HgZnS2 (I-42d), light: 638, lifetime: 1, gap: HSE06, bands: semilocal, shift: 0.12 by HSE06, with r²SCAN's spin-orbit correction and a shift set by hand (remark: with an input set by hand) => calculated band gap in the cell 1.77 eV
Sc2MoO5 (P1) by r2SCAN meta-GGA => largest atomic moment 1.26 μB, magnetisation 0.25 T, lead of parallel spins over the best other order 3 meV per magnetic atom
strontianite (SrCO3) (Pnma) by r²SCAN, quasi-harmonic to first order => mean linear thermal expansion at 300 K by r2SCAN 18.7 10⁻⁶/K, mean Grüneisen parameter at 300 K by r2SCAN 1.61, thermal pressure coefficient at 300 K by r2SCAN 3.36 MPa/K, thermal expansion along a at 300 K by r2SCAN 36.7 10⁻⁶/K, thermal expansion along b at 300 K by r2SCAN 10.1 10⁻⁶/K, thermal expansion along c at 300 K by r2SCAN 9.4 10⁻⁶/K
Si2Te3 (C2/c) by rev-vdW-DF2 => formation energy -0.02 eV/atom [experimental value: Si2Te3 (P-31c): formation enthalpy = -18.3 kcal/mol (mass spectrometry of vapour)]
Fe6Si2B (P-62m) by r2SCAN meta-GGA => formation energy -0.27 eV/atom
(10-2)-oriented Y2CrZrO6 surface (P2_1/c) by r2SCAN meta-GGA => surface energy 1.15 J/m2
BaMnNi3ZnInGeAs (P4/nmm) by r2SCAN meta-GGA => formation energy -0.46 eV/atom
(01-13)-oriented Ti2MoFe6 surface (P-3m1) by r2SCAN meta-GGA => surface energy 2.42 J/m2
Ti2OSe2 (P-1) by r²SCAN+rVV10 => largest atomic moment 1.00 μB, magnetisation 0.03 T, size of the spin polarisation at Fermi level 26 %, lead of parallel spins over the best other order -8 meV per magnetic atom
LiNd2RuO6 (P21/c), (11-3) surface by r2SCAN meta-GGA => surface energy 1.23 J/m2
Mn2Si (F-43m) by r2SCAN meta-GGA => formation energy -0.04 eV/atom
SiSe2 (P42/nmc) by r²SCAN+rVV10 => formation energy -0.45 eV/atom [experimental value: SiSe2 (Ibam): formation enthalpy = -180 kJ/mol (298 K, thermochemical tables)]